First-principles data

According to PET-OMAD-S (machine-learned potential), rutile zinc fluoride in P4₂/mnm, no. 136 (under 2.5 GPa) has a mean atomic volume of 11.4 Å³ per atom. As measured, ZnF2 (P42/mnm) at ambient pressure has a volume of 11.56 Å³/atom (diffraction).

At the PBE level, triclinic Zr₂N₂O in P1, no. 1 (ε_[001] = -3%, uniaxial) shows a total energy per atom referenced to zero strain of 7.370 meV atom⁻¹ and a tension-positive uniaxial stress of -5.890 GPa.

According to optB86b-vdW, TaVS5 in P21/m has a formation energy of -0.71 eV/atom.

According to r²SCAN, trigonal Cd₂AsI in P3m1, no. 156 (keeping the Hg₂AsI lattice) has a near-Fermi-level density of states (DOS, window half-width ≈ 0.2 eV) of 0.128 states/eV per atom.

According to PBEsol, hexagonal TaTiSi₂ in P6̄m2, no. 187 (ε_[001] = +2.4%, uniaxial) (remark: without LO-TO splitting) has a top zone-centre optical mode of 417 cm⁻¹.

At the SevenNet-l3i5 (machine-learned potential) level, orthorhombic CoRh in Imma, no. 74 shows a formation energy of 0.10 eV/atom.

According to r²SCAN, orthorhombic TiVHf₂O₈ in C222, no. 21 (remark: doubtful: it includes the strain energy of another functional's geometry) has a formation energy of -3.30 eV/atom.

At the GFN1-xTB (tight binding) level, wurtzite silicon carbide (+1.6% equibiaxial strain in (101̄0), other strain components zero) shows a hole conductivity effective mass (directional harmonic mean) of 1.020 mₑ, a total energy per atom referenced to zero strain of 8.914 meV atom⁻¹ and a mean in-plane stress σ∥ (positive = tensile) of 7.667 GPa. As measured, unstrained SiC (4H, P63mc) has a hole mass of 1 m_e (density-of-states).

According to WC, orthorhombic NiPdCoMn in Pmm2, no. 25 (under biaxial strain of -3% in the (001) plane) has a total magnetic moment per atom of 1.55 Bohr magnetons per atom.

According to PET-OMAD-S (machine-learned potential), monoclinic Ga₅P₃AsSb in Cm, no. 8 (remark: without LO-TO splitting) has a top zone-centre optical mode of 359 cm⁻¹.

At the PBEsol level, B2 AgMg (+1.5% equibiaxial strain in (111), other strain components zero) shows an average nearest-neighbour interatomic distance of 2.843 Å, a minimum first-shell distance around Mg of 2.843 Å and a maximum distance from Mg to its first-shell neighbors of 2.881 Å.

At the GFN1-xTB (tight binding) level, wurtzite InN in P63mc (+1.5% biaxial strain in the (0001) plane) shows a mean atomic volume of 17.7 Å³ per atom. As measured, unstrained InN (P63mc) has a volume of 15.39 Å³/atom (diffraction).

At the MACE-MPA-0 (machine-learned potential) level, monoclinic ZnMgSi₂N₄ in P2₁, no. 4 (ε_[001] = -3%, uniaxial) shows a total energy per atom referenced to zero strain of 7.784 meV atom⁻¹ and a tension-positive uniaxial stress of -7.809 GPa.

According to LDA, InGa2P3 in Cm (+1.5% uniaxial strain along [100]) has a hole conductivity effective mass (directional harmonic mean) of 0.211 mₑ, a total energy per atom referenced to zero strain of 1.730 meV atom⁻¹ and a tension-positive uniaxial stress of 1.766 GPa.

At the PBE level, BeCdSi2P4 in I-4 (at 4 GPa) shows a mean atomic volume of 18.3 Å³ per atom.

According to PET-OMat-S (machine-learned potential), monoclinic SnHfS₃O in Cm, no. 8 (ε_[010] = +1.2%, uniaxial) has a total energy per atom referenced to zero strain of 1.016 meV atom⁻¹ and a tension-positive uniaxial stress of 1.290 GPa.